formula  symmetry  case  measured  functional  remark  result
WCrSi4  C2/m  (100) surface, 3.8 Å film  -  PBE  doubtful  calculated energy band gap 0.00 eV
WGeSi(100) slab  Cmmm, No. 65  film thickness 4.7 Å  -  PBE  -  mean nearest-neighbour distance 2.610 Å; film thickness measured between the outermost atomic centers 3.434 Å; shortest interatomic distance d_min 2.531 Å
HfTiGe2Si2  F222, No. 22  -  -  PBE  -  near-Fermi-level density of states (DOS, window half-width ≈ 0.2 eV) 0.359 states/eV per atom
WMoTe4  Cm, No. 8  two-dimensional crystal, thickness of 2 layers  -  LDA  doubtful  VBM depth below vacuum 4.97 eV
Cd3Se2Te  P63mc  (10-10) surface, 11.4 Å film  -  PBEsol  -  E_vac − E_CBM 4.44 eV
MgTe  P6422  (10-10) surface, 6.5 Å film  -  PBE  -  VBM depth below vacuum 5.33 eV
boron nitride  -  Ge_N in a sheet, 1 of 16 replaced  -  LDA  doubtful  E_vac − E_CBM 4.89 eV
BAlP2(11-20) slab  R3m, No. 160  film thickness 5.3 Å  -  PBEsol  -  VBM depth below vacuum 4.62 eV
L11 NiCu(10-10) slab  -  film thickness 5.7 Å  -  PW91  -  magnetic moment 0.23 μ_B/atom
boron monoarsenide  P-6m2, No. 187  two-dimensional crystal, 1L nanosheet  -  rev-vdW-DF2  -  cleavage energy E_cl 0.31 J m-2
Be2Cd2HgTe5(11-20) slab  R3m, No. 160  film thickness 4.3 Å  -  LDA  -  mean nearest-neighbour distance 2.517 Å; film thickness measured between the outermost atomic centers 3.039 Å; shortest interatomic distance d_min 2.315 Å
monoclinic AlGaO3  -  -  AlGaO3 (alloy, R-3c): band gap 6.45 eV (film, XPS energy-loss onset)  r²SCANh  -  calculated energy band gap 5.06 eV